First-principles data

Q: What does r2SCAN+rVV10 give for Cr2TlRbO8 [#12]?
A: The cell volume per atom is 16.4 Å³ per atom.

Q: What does DFT (PBEsol) give for BiVO4 [Pmn21]?
A: The cell volume per atom is 14.8 Å³ per atom.
Measurements on BiVO4 (Pbcn) find a volume of 13.46 Å³/atom (diffraction).

Task: estimate the DFT (r2SCAN) result for Ca4Tl3KF12 [#6].
Answer: cell volume per atom 17.1 Å³ per atom

Q: What does hybrid DFT (HSE06) give for InCd2YS4 [#166]?
A: The cell volume per atom is 25.8 Å³ per atom.

Q: What does DFT (r2SCAN) give for ZnBaSe2 [#36]?
A: The cell volume per atom is 28.2 Å³ per atom.

Q: What does DFT (r2SCAN) give for CsI2Br (cesium diiodobromide) [#62]?
A: The cell volume per atom is 45.5 Å³ per atom.

Q: What does HSE06+D3 give for Sb2O3 [Pnma]?
A: The cell volume per atom is 16.6 Å³ per atom.
When Sb2O3 (Fd-3m) is measured, the volume is 17.10 Å³/atom (diffraction).

Q: What does DFT (r2SCAN) give for Ga4YNa [#187]?
A: The cell volume per atom is 19.7 Å³ per atom.

Task: estimate the hybrid DFT (HSE06) result for ThCl3 [P63/m].
Answer: cell volume per atom 29.0 Å³ per atom

Task: estimate the r2SCAN+D4 result for AcHO [#166].
Answer: cell volume per atom 17.4 Å³ per atom

Q: What does DFT (r2SCAN) give for PbPd4As3 [#44]?
A: The cell volume per atom is 18.4 Å³ per atom.

Q: What does DFT (r2SCAN) give for SnTi [#194] (spin-paired calculation)?
A: The cell volume per atom is 22.2 Å³ per atom.

Task: estimate the r2SCAN+rVV10 result for CaOs2Al2B [P4/mmm].
Answer: cell volume per atom 16.2 Å³ per atom

Task: estimate the DFT (r2SCAN) result for TcZrSb [#62].
Answer: cell volume per atom 19.6 Å³ per atom

Task: estimate the DFT (r2SCAN) result for Chevrel-phase Mo6KS8.
Answer: cell volume per atom 19.7 Å³ per atom

Task: estimate the DFT (r2SCAN) result for AlNbRu2 [#225].
Answer: cell volume per atom 14.6 Å³ per atom
In experiments on it, the volume is 14.43 Å³/atom (diffraction).

Task: estimate the DFT (r2SCAN) result for perovskite ScTmO3.
Answer: cell volume per atom 11.9 Å³ per atom

Q: What does r2SCAN+D4 give for xenotime-type scandium(III) phosphate?
A: The cell volume per atom is 10.4 Å³ per atom.
Experimentally, ScPO4 (I41/amd) has a volume of 10.43 Å³/atom (diffraction).

Task: estimate the DFT (r2SCAN) result for NbP3 [#62].
Answer: cell volume per atom 17.7 Å³ per atom

Task: estimate the r2SCAN+rVV10 result for Sr2OBr2 [Ibam].
Answer: cell volume per atom 26.9 Å³ per atom

Task: estimate the r2SCAN+rVV10 result for PbSr3Se [#123].
Answer: cell volume per atom 36.9 Å³ per atom

Task: estimate the DFT (r2SCAN) result for PdSrH2 [#123].
Answer: cell volume per atom 13.6 Å³ per atom

Q: What does DFT (r2SCAN) give for Y2CuSi3 [Imm2]?
A: The cell volume per atom is 18.7 Å³ per atom.

Task: estimate the hybrid DFT (HSE06) result for Ti2BiAgO6 [#146].
Answer: cell volume per atom 11.9 Å³ per atom

Q: What does DFT (r2SCAN) give for GeSi3 [I-42d]?
A: The cell volume per atom is 20.7 Å³ per atom.

Task: estimate the r2SCAN+rVV10 result for ErOAt [P4/nmm].
Answer: cell volume per atom 24.1 Å³ per atom

Task: estimate the hybrid DFT (HSE06) result for Zn2SrAs2 [#164].
Answer: cell volume per atom 22.6 Å³ per atom

Q: What does r2SCAN+rVV10 give for TaTlCl6 [#2]?
A: The cell volume per atom is 27.1 Å³ per atom.

Q: What does DFT (r2SCAN) give for Hf2TcIr [P4/mmm]?
A: The cell volume per atom is 17.2 Å³ per atom.

Q: What does r2SCAN+D4 give for Zr2ScO5Br [#59] (spin-paired calculation)?
A: The cell volume per atom is 13.4 Å³ per atom.

Q: What does r2SCAN+rVV10 give for HgZnVO5H [#62]?
A: The cell volume per atom is 11.5 Å³ per atom.

Q: What does DFT (PBEsol) give for BiLi3BrCl5 [#1]?
A: The cell volume per atom is 22.0 Å³ per atom.